{"compound": "Na5B3O6(C2O4)", "space_group": "P-1", "method": "DD-r2SCANH", "computed band-gap energy [eV]": 8.63}
{"compound": "Sc2Ti2O5Se2", "space_group": "I4/mmm, no. 139", "method": "HSE06", "computed band-gap energy [eV]": 1.37}
{"compound": "Mg4S3Br2", "space_group": "P-3m1, no. 164", "method": "HSE06", "computed band-gap energy [eV]": 4.29}
{"compound": "LuCr3Se6", "space_group": "R-3", "method": "r2SCAN+rVV10", "computed band-gap energy [eV]": 0.48}
{"compound": "PmSI", "space_group": "Pmmn, no. 59", "method": "HSE06", "remark": "4f levels left out", "computed band-gap energy [eV]": 3.44}
{"compound": "niobium iodide (Nb3I7)", "space_group": "P-1, no. 2", "method": "HSE06", "computed band-gap energy [eV]": 0.83}
{"compound": "silver mercury bromide (AgHgBr3)", "space_group": "Cc, no. 9", "method": "HSE06", "computed band-gap energy [eV]": 2.51}
{"compound": "Sr2(SeO3)(SeO4)", "space_group": "P-1, no. 2", "method": "r2SCANh", "computed band-gap energy [eV]": 5.33}
{"compound": "Tl2SiSe3", "space_group": "P-1", "method": "r2SCAN+rVV10", "computed band-gap energy [eV]": 1.73, "expt.": "Tl2SiSe3 (phase not stated): band gap = 2.1 eV"}
{"compound": "tin dibromide (SnBr2)", "space_group": "Pnma, no. 62", "method": "HSE06", "computed band-gap energy [eV]": 3.07, "expt.": "band gap = 3.4 eV (powder, 300 K, diffuse reflectance)"}
{"compound": "magnesium manganese rhodium oxide (MgMn2Rh3O8)", "space_group": "R-3m, no. 166", "method": "r²SCAN", "computed band-gap energy [eV]": 0.00}
{"compound": "indium tin bromide (InSnBr3)", "space_group": "R3c, no. 161", "method": "HSE06", "computed band-gap energy [eV]": 3.24}